Calculated properties

* ordered In0.5Ga0.5N (P3m1, No. 156), (11-20)-oriented surface, thickness t = 6.7 Å: revPBE+D3(BJ) conduction band minimum below the vacuum level 4.34 eV
* HfSeTe (P3m1), sheet, 2 layers: PBE+D3(BJ) average nearest-neighbor distance 2.735 Å, height difference Δz between the highest and lowest atoms 9.769 Å, average layer spacing d_avg 6.397 Å
* pyrite-type osmium diselenide, (001)-oriented surface, thickness t = 5.9 Å: PBE calculated smallest valence-to-conduction band gap at the same k-point 0.230 eV
* CdI2-type hafnium(IV) sulfide: LDA calculated energy band gap 0.62 eV [observed: band gap 1.96 eV]
* Re7B3 (P63mc, No. 186), sulfur on the boron site, doped with 16.7% sulfur: r2SCAN a 7.558 Å, unit-cell parameter c 4.950 Å, average distance from the dopant site to its 6 nearest neighbors 2.304 Å, relative change in volume per atom 2.598 %
* Sn2Si3C2Ge3 (R3m, No. 160), (11-20)-oriented surface, thickness t = 3.7 Å: PBEsol E_surf 0.53 J m⁻²
* MgZnO2 (Pmn21), (100) surface, 4.9 Å film: PW91 (remark: doubtful: it includes the strain energy of another functional's geometry) E_surf 1.33 J m⁻²
* fluorite-type CoSi2 (Fm-3m), Ni substituting for Co, 1 in 8: PBE a 5.364 Å, average distance from the dopant site to its 8 nearest neighbors 2.348 Å, relative change in volume per atom 0.336 %
* ordered In0.5Ga0.5Te (R-3m, No. 166), (11-20)-oriented surface, thickness t = 4.2 Å: PBEsol conduction band minimum below the vacuum level 4.78 eV
* ordered Ga0.125Al0.875 (R-3m, No. 166), (11-20)-oriented surface, thickness t = 5.5 Å: r2SCAN+D3(BJ)-ATM work function φ 4.27 eV
* lanthanum nickel borocarbide (I4/mmm, No. 139), neutral antisite nickel on the boron sublattice, supercell size: 30 atoms: PBEsol mean radial displacement of the defect's first coordination shell (positive outward) 0.347 Å, displacement d_max of the most displaced host atom 0.347 Å
* scheelite-type silver(I) perrhenate: PBEsol static dielectric constant 9.5
* tetragonal strontium disilicide, neutral missing silicon atom, supercell size: 30 atoms: PBE mean radial displacement of the defect's first coordination shell (positive outward) 0.066 Å, displacement d_max of the most displaced host atom 0.125 Å
* NiFe, (101)-oriented film, ~8 Å thick, outermost Fe replaced by Ru: PBE average nearest-neighbor distance 2.508 Å, height difference Δz between the highest and lowest atoms 6.253 Å, substituent–host NN distance in the slab 2.513 Å
* TaWCN (Pmm2, No. 25), neutral antisite nitrogen on the carbon sublattice, supercell size: 32 atoms: PBEsol mean radial displacement of the defect's first coordination shell (positive outward) 0.004 Å, displacement d_max of the most displaced host atom 0.011 Å
* Fe2PtCo (Pmmm, No. 47), (110)-oriented surface, thickness t = 8.5 Å: EAM (force field) E_surf 2.13 J m⁻²
* NaTaS2O (P4/mmm, No. 123): PBE (remark: doubtful: it includes the strain energy of another functional's geometry) mixing energy relative to NaTaO3 and NaTaS3 in the Pm-3m structure -28.48 meV atom⁻¹
* ordered Zr0.25Ti0.75N (R-3m, No. 166), (11-20)-oriented surface, thickness t = 7.7 Å: PBE electronic density of states near the Fermi level (within about 0.2 eV) 0.513 states/eV per atom
* Co2Cu2Al (I4/mmm, No. 139): PBE enthalpy of formation -0.07 eV atom⁻¹
* orthorhombic nickel monogermanide (Pnma, No. 62): r2SCAN average volume per atom 13.3 Å^3/atom [observed: volume 13.40 Å³/atom (diffraction)]
* rutile-type silicon(IV) oxide, (100)-oriented surface, thickness t = 8.5 Å: MS2 IP 8.95 eV [observed: SiO2 (amorphous): ionisation energy 9.4 eV]
* HgZn7S6Se2 (Cm), neutral S vacancy (site 6 of 6), 32-atom cell: PBE0+D4 calculated largest spacing between adjacent energy levels near the Fermi level 2.826 eV, calculated energy gap between occupied and unoccupied states 2.826 eV
* BeSnP2 (I-42d): r2SCAN+D3(BJ) enthalpy of formation -0.29 eV atom⁻¹
* SrAlGeH (P3m1, No. 156): r2SCAN a 4.240 Å, unit-cell parameter c 4.992 Å, ρ_calc 4.023 g cm⁻³, average nearest-neighbor distance 2.118 Å, average bond length from Sr to its 3 closest atoms 2.510 Å [observed: a = 4.242 Å (295 K, powder X-ray diffraction)]